DFT results

Crystal, Space group, Case, Method, Remark, Result, lab value
KMnF₃ (potassium manganese fluoride), I4/mcm, "ε_[001] = -1.5%, uniaxial", DFT (PBEsol), not the ground state, "largest spin moment on one atom 4.561 μB; magnetocrystalline anisotropy (positive for an easy axis) 0.001 meV/atom; magnetocrystalline anisotropy per volume (positive for an easy axis) 0.011 MJ/m³; orbital moment of the most magnetic element 0.000 μB; energy relative to the unstrained cell 1.088 meV/atom; uniaxial stress, positive in tension -1.466 GPa", "KMnF3 (Pnma): ordered moment 4.8 μB (for Mn, give or take 0.2, at 10 K, by neutron diffraction, on a powder)"
NiCO₅, P1, up-up-down-down antiferromagnetic order, LDA+U, -, largest spin moment on one atom 1.457 μB; energy relative to the parallel start 0.744 meV per Ni atom, -